In experiments on RbAuTe (Pmma), the volume is 36.20 Å³/atom (diffraction). orthorhombic RbAuTe in Pmma was studied in r2SCAN, where its mean atomic volume equals 37 Å^3/atom. MgB4O7 in R-3 was studied in DD-RSH-CAM, where its computed DD-RSH-CAM E_g(min. direct) − E_g(fundamental) equals 0.01 eV. Within r²SCAN+rVV10, LiCaAs in Pnma is found to have a magnetization M of 0.0 Bohr magnetons per atom. Within r²SCAN+rVV10, tetragonal CuAg3Al9 in I4mm is found to have a volumetric mass density of 5.14 g cm⁻³, an E_compound − E_competing phases of 34 meV/atom, a cohesive energy E_c of 3.67 eV per atom and a total DOS at the Fermi energy of 0.32 per eV per atom. Within r²SCAN+rVV10, from the optical spectrum, tetragonal Sc2Ni2Sn in P4/mbm is found to have a plasma frequency of the conduction electrons of 4.32 eV. Within r²SCAN+rVV10, tetragonal Pd5CdAs in P4/mmm is found to have a volumetric mass density of 10.72 g cm⁻³, a cohesive energy E_c of 4.22 eV per atom and a total DOS at the Fermi energy of 0.302 per eV per atom. rhombohedral GaGeS in R-3m was studied in r²SCAN+D4 (remark: or more), where its highest hole effective mass in any crystal direction equals 50 m0. Within HSE06, tetragonal SrH2 in P42/mnm is found to have a magnetization M of 0.0 Bohr magnetons per atom. Within HSE06, rhombohedral AuSiP in R3m (remark: without LO-TO splitting) is found to have a highest Γ-point phonon frequency of 559 cm⁻¹. Within r2SCAN, Li3Sc(BO3)2 in P21/c is found to have a formation enthalpy of -2.8 eV per atom. Within optB86b-vdW, SrAg4Bi2 in R-3m is found to have a computed band-gap energy of 0.0 eV. TiS in P-6m2 was studied in r2SCAN, where its magnetization M equals 0.0 Bohr magnetons per atom. trigonal NaCoBeH6 in P3m1 was studied in r2SCAN, where its computed band-gap energy equals 2.7 eV. cubic BaPd8P in Fm-3m was studied in r2SCAN, where its mean atomic volume equals 19 Å^3/atom. Within r2SCAN, trigonal Sc4SnCN2 in P3m1 is found to have a formation enthalpy of -1.4 eV per atom. Within r²SCAN+D4, triclinic SiHClF6 in P1 is found to have a mean atomic volume of 16 Å^3/atom.